Computed values

Calculations on CdNiCl4 in C2/m with r2SCAN+rVV10 yield a maximum spin magnetic moment on a single atom of 1.622 Bohr magnetons. With DFT (PBE), we obtain for LiCrO2 in C2/m a maximum spin magnetic moment on a single atom of 2.675 Bohr magnetons. In experiments on LiCrO2 (R-3m), the ordered moment is 2.68 μB (for Cr, neutron diffraction). Calculations on NaCoCl$_{3}$ in #63 with DFT-LDA yield a maximum spin magnetic moment on a single atom of 2.381 Bohr magnetons. With DFT (PBEsol), we obtain for Sr$_{2}$TiMnO$_{6}$ in #123 (remark: not the ground state) a maximum spin magnetic moment on a single atom of 2.492 Bohr magnetons. With PBE+D3(BJ), we obtain for a sheet of tolbachite (CuCl2) in C2/m (3 layers) a maximum spin magnetic moment on a single atom of 0.517 Bohr magnetons. Calculations on MnBr$_{2}$ in #12 with DFT-LDA yield a maximum spin magnetic moment on a single atom of 4.541 Bohr magnetons. Experimentally, MnBr2 (CdI2 type, P-3m1) has an ordered moment of 5 μB (for Mn). Calculations on FeNi3O4 in Pm-3m with DFT (PBE) (remark: not the ground state) yield a maximum spin magnetic moment on a single atom of 3.817 Bohr magnetons and a mixing energy relative to FeO and NiO in the Fm$\bar{3}$m structure of 5.662 meV/atom. Calculations on the neutral point defect V$_{\mathrm{Si}}$ in chalcopyrite MgSiN$_{2}$ (supercell of 32 atoms) with DFT (PBEsol) (remark: doubtful) yield a maximum spin magnetic moment on a single atom of 0.279 Bohr magnetons. Calculations on a freestanding sheet of GeCrTe$_{3}$ in #148 (layer count 1) with PBE+rVV10L+U yield a maximum spin magnetic moment on a single atom of 3.590 Bohr magnetons. With HSE06 hybrid DFT, we obtain for Ba₂LaRuO₆ in #148 a maximum spin magnetic moment on a single atom of 2.192 Bohr magnetons. As measured, Ba2LaRuO6 (P-1) has an ordered moment of 1.96 μB (powder, for Ru, neutron diffraction). With HSEsol, we obtain for TiMo$_{3}$C$_{2}$N$_{2}$ in #156 a maximum spin magnetic moment on a single atom of 0.423 Bohr magnetons. Calculations on the neutral point defect V$_{\mathrm{Zn}}$ (site 4 of 4) in MgZn$_{2}$Te$_{3}$ in #156 (supercell of 36 atoms) with DFT (PBEsol) yield a maximum spin magnetic moment on a single atom of 0.009 Bohr magnetons.